compound & symmetry & case & expt. & method & remark & result \\
\hline
SrCoZnGa$_2$ & P4/mmm & - & - & PBEsol & - & reflectance at 589 nm 52.61 %; real part of the complex refractive index at 589 nm 4.130; extinction coefficient at 589 nm 2.923; real part of the complex refractive index at 193 nm 1.061; extinction coefficient at 193 nm 1.977 \\
RbFeI3 & P63/mmc & spins up-down-up-down & - & HSE12s & - & net spin moment 0.0 μB per atom \\
AlInS$_3$ & R3m & - & - & rev-vdW-DF2 & - & average electron effective mass 0.20 m_0 \\
Pb$_3$Hg$_2$S$_4$Se & I$\bar{4}$m2 & - & - & r2SCAN & - & calculated E$_g$^dir 0.988 eV \\
MgTi$_4$N$_5$ & Immm & - & - & HSE06 & - & density of states N(E) averaged over approximately E$_F$ ± 0.2 eV 0.239 states/eV per atom \\
Ba$_4$ZnO$_5$ & I4 & - & - & EV93 & - & harmonic mean of the directional hole effective masses 1.629 m_0 \\
Ir2PbB2 & I4/mmm & on the lattice of Ir2GaB2 & - & PBEsol & - & density of states N(E) averaged over approximately E$_F$ ± 0.2 eV 0.366 states/eV per atom \\
SrCuSeF & P4/nmm & - & SrCuSeF (P4/nmm): band gap = 2.8 eV (film, UV-vis-NIR optical transmission) & mTASK & - & calculated E$_g$ 3.0 eV \\
Y$_2$Fe$_2$CGe$_2$ & C2/m & - & - & MACE-MPA-0 (machine-learned potential) & - & min. optical phonon freq. at Γ (imag. as negative) 101.2 cm^-1 \\
sigma-Ta$_2$Al & - & uniaxially strained by +0.5% along [100] & unstrained Ta2Al (Nb2Al type, P42/mnm): a = 9.828, c = 5.232 Å; unstrained Ta2Al (P42/mnm): density = 12.774 g/cm³ (X-ray) & r2SCAN & - & c 5.189 angstrom; ρ$_{calc}$ 12.64 g/cc; average nearest-neighbor distance ⟨d$_{NN}$⟩ 2.657 angstrom; minimum first-shell distance around Al 2.679 angstrom; distance from Al to its farthest first-shell neighbor 3.066 angstrom; average Poisson strain -0.119 % \\
Tl2SnSeTe & P21/m & - & - & PET-OMat-S (machine-learned potential) & - & min. optical phonon freq. at Γ (imag. as negative) 21.46 cm^-1 \\
ScGeBiTe$_4$ & - & two-dimensional crystal, isotropic in-plane strain of +0.75% & - & GW (G0W0 from PBEsol) & - & calculated E$_g$ 1.4 eV \\
MnNb$_4$ & C2/m & - & - & PBEsol & - & volume per atom 16 Å³ per atom \\
PbGe2Se3 & P21/m & - & - & PET-OMat-S (machine-learned potential) & - & min. optical phonon freq. at Γ (imag. as negative) 26.01 cm^-1 \\
Hf$_5$C$_4$As & Immm & - & - & r2SCAN+D3(BJ)-ATM & - & volume per atom 14 Å³ per atom \\
Mn2NiMoO6 & R3 & - & - & r2SCAN-L & doubtful: it includes the strain energy of another functional's geometry & ΔH$_f$ -1.7 eV atom⁻¹ \\
In$_4$SiO$_8$ & C2/m & P = 8 GPa & - & r2SCAN & - & average electron effective mass 0.24 m_0 \\
Cr$_4$MgGa & P4/nmm & at the lattice parameters of Cr$_4$AlGa & - & r2SCAN & doubtful: the cells may be in different spin or electronic states, so their differences needn't come from the stated change & C33 264.4 GPa; C44 127.5 GPa \\
GeSi$_5$ & R32 & - & - & PBEsol & - & K$_0$ 90 GPa \\
Cs$_2$MnF$_4$ & I4/mmm & - & - & HSE06 & - & Debye temperature (elastic) 215.9 K \\
MgTa5O12 & C2 & - & - & SOGGA & doubtful: it includes the strain energy of another functional's geometry & ΔH$_f$ -2.6 eV atom⁻¹ \\
Nb$_5$Ga$_6$ & Cmmm & - & - & PET-MAD-S 1.6 (machine-learned potential) & - & K$_0$ 147 GPa \\
Ti$_2$SnPtS$_8$ & P2/m & at the lattice parameters of Ti$_2$SnPtSe$_8$ & - & HSE06+D3(BJ) & - & calculated E$_g$ 0.5 eV \\
LiScO2 & R-3m & - & - & B3LYP & - & calculated E$_g$^dir 5.847 eV \\